Q: What does r2SCAN+SOC give for rhombohedral La₄Cd₃Ga [No. 166]?
A: The volume is 29 Å³/atom.

Q: What does HSE06 give for monoclinic ordered Na₃InAs₁.₅P₀.₅ [No. 8]?
A: The theoretical band gap is 1.1 eV.

Q: What does HSE06 give for monoclinic CoInSi [No. 11]?
A: The lowest optical phonon at the zone centre (negative if imaginary) is 106.7 cm⁻¹.

Q: What does rVV10 give for monoclinic PdGeS₄ [No. 12]?
A: The theoretical band gap is 0.4 eV.

Q: What does HSE06 give for cubic SiC₂N₄ [No. 224] (at 4 GPa)?
A: The volume is 20 Å³/atom.

Task: estimate the r2SCAN+D3(BJ) result for rhombohedral NaAg₂ScCl₆ [No. 148] (-2% uniaxial strain along [1-100]).
Answer: mean electronic relative permittivity 3.459 and long-wavelength refractive index (mean over directions) 1.860

Task: estimate the HSEsol result for tetragonal Cd₂GeTe₄ [No. 82].
Answer: theoretical smallest direct gap 1.278 eV, hole mass (harmonic mean over directions) 0.224 m_e, shear modulus (Hill average) 16.94 GPa, Young's modulus (Hill average) 43.07 GPa, elastic constant C11 50.16 GPa and elastic constant C12 30.54 GPa

Task: estimate the AM05 result for magnetite (Fe₃O₄).
Answer: density of states within about 0.4 eV of the Fermi level 1.087 states/eV per atom and spin polarisation near the Fermi level -25.39 %

Q: What does PBEsol give for trigonal ordered Hg₀.₅Cd₀.₅S₀.₅Te₀.₅ [No. 156]?
A: The volume is 29 Å³/atom.

Q: What does PET-MAD-S 1.6 (machine-learned potential) give for tetragonal Cs₂CaMgBi₂ [No. 115]?
A: The formation energy is -0.8 eV/atom.

Q: What does PBEsol give for monoclinic Ca₆S₅Se [No. 12] (-3% uniaxial strain along [100]) (remark: without LO-TO splitting)?
A: The highest zone-center phonon is 279 cm-1.

Q: What does r2SCAN+D3(BJ) give for monoclinic ZrMo₂S₈ [No. 12]?
A: The lowest optical phonon at the zone centre (negative if imaginary) is 53.72 cm⁻¹.

As measured, HfO2 (phase not stated) has a smallest direct gap of 5.9 eV.
Task: estimate the HSE06+D3(BJ) result for trigonal HfO₂ [No. 164].
Answer: theoretical smallest direct gap 6.596 eV

Q: What does PET-MAD-S 1.6 (machine-learned potential) give for orthorhombic W₃NbC₄ [No. 38]?
A: The lowest optical phonon at the zone centre (negative if imaginary) is 168.4 cm⁻¹.

Task: estimate the PBEsol result for Fe4PdPt3 [I4/mmm].
Answer: formation energy -0.2 eV/atom

Task: estimate the r²SCAN result for Mg6Ag2Pd [P-3m1] (on the lattice of Mg6Rh2Pd).
Answer: mean distance to the nearest neighbour 2.696 Å and mean distance from the Ag site to its 14 nearest neighbours 2.965 Å

In experiments on ZnS (F-43m) at ambient pressure, the thermal conductivity is 27 W/(m K) (300 K). In experiments on ZnS (cubic, F-43m), the thermal conductivity is 27 W/(m K) (single crystal, undoped). In experiments on ZnS (wurtzite, P63mc) at ambient pressure, the thermal conductivity is 27 W/(m K) (in the basal plane).
Q: What does PET-OMAD-S (machine-learned potential) give for 8H-ZnS (at 3 GPa)?
A: The mean lattice thermal conductivity at 300 K is 32.02 W/(m K), the lattice thermal conductivity across the c axis at 300 K is 33.60 W/(m K), the lattice thermal conductivity along the c axis at 300 K is 28.88 W/(m K) and the mean lattice thermal conductivity at 300 K with a single isotope of each element is 36.69 W/(m K).

Task: estimate the PBEsol result for tetragonal ScPd₄InGa₂ [No. 123].
Answer: formation energy -0.7 eV/atom

Q: What does MS2 give for tetragonal TaRu₂Co [No. 123]?
A: The formation energy is -0.2 eV/atom.

Task: estimate the LDA result for tetragonal Ca₃MgCdAl [No. 139].
Answer: volume 26 Å³/atom

Q: What does PBEsol give for cubic Ti₃Sn [No. 221] (-0.8% biaxial strain in the (001) plane) (remark: without LO-TO splitting)?
A: The highest zone-center phonon is 253 cm-1.

Task: estimate the HSE06 result for NiAs-type IrSn [P63/mmc].
Answer: density of states within about 0.2 eV of the Fermi level 0.300 states/eV per atom and mean Fermi velocity 10.44 10⁵ m/s

Q: What does r²SCAN give for monoclinic CaZrHf₂O₇ [No. 5]?
A: The static dielectric constant is 11.

Q: What does PBEsol give for rhombohedral AuAlF₆ [No. 148]?
A: The formation energy is -2.1 eV/atom.

Q: What does rVV10 give for tetragonal La₂OS₂ [No. 129] (remark: without LO-TO splitting)?
A: The highest zone-center phonon is 467 cm-1.

Task: estimate the mBEEF result for Rb2SrO2 [P-3m1].
Answer: formation energy -1.8 eV/atom

Q: What does MACE-MPA-0 (machine-learned potential) give for LaIrSiP [P4/nmm] (remark: without LO-TO splitting)?
A: The highest zone-center phonon is 476 cm-1.

Q: What does PBEsol give for monoclinic Fr₃AtI₂Br₃Cl₃ [No. 8]?
A: The bulk modulus is 11 GPa.

Q: What does PET-OMat-S (machine-learned potential) give for tetragonal Au₂PdIn [No. 139]?
A: The shear modulus (Hill average) is 21.51 GPa, the Young's modulus (Hill average) is 60.85 GPa, the elastic constant C11 is 142.1 GPa, the elastic constant C12 is 117.7 GPa, the elastic constant C13 is 107.5 GPa and the elastic constant C33 is 126.7 GPa.

Q: What does rVV10 give for orthorhombic GePb₃C₃Sn [No. 25]?
A: The bulk modulus is 63 GPa.

Task: estimate the BEEF-vdW result for orthorhombic IrGaAl₂ [No. 63].
Answer: formation energy -0.5 eV/atom

Task: estimate the AM05 result for cubic PdCuAl₂ [No. 225].
Answer: volume 13 Å³/atom